{"formula": "intermetallic SmPd2Au3", "sg": "C2221", "xc": "r²SCAN", "volume [Å³ per atom]": 18.7}
{"formula": "ScBeAlC2 (scandium beryllium aluminum carbide)", "sg": "P21/m", "xc": "r²SCAN", "volume [Å³ per atom]": 10.4}
{"formula": "KAg3Br4 (potassium silver bromide)", "sg": "Pm-3m", "xc": "r²SCAN+rVV10", "volume [Å³ per atom]": 25.8}
{"formula": "intermetallic ThNi", "sg": "Cmcm", "xc": "r²SCAN+rVV10", "volume [Å³ per atom]": 21.2, "experiment": "ThNi (Pnma): volume 21.61 Å³/atom (diffraction)"}
{"formula": "LaSm3Bi8O18 (lanthanum samarium bismuth oxide)", "sg": "P2", "xc": "r²SCAN", "volume [Å³ per atom]": 17.6}
{"formula": "Ac2BiI2 (actinium bismuth iodide)", "sg": "R3m", "xc": "optB86b-vdW", "volume [Å³ per atom]": 43.4}
{"formula": "Li2ZnSb (lithium zinc antimonide)", "sg": "F-43m", "xc": "r²SCAN", "volume [Å³ per atom]": 18.8}
{"formula": "PtB", "sg": "Cmcm", "xc": "r²SCAN", "volume [Å³ per atom]": 10.8, "experiment": "PtB (P63/mmc): volume 9.91 Å³/atom (diffraction)"}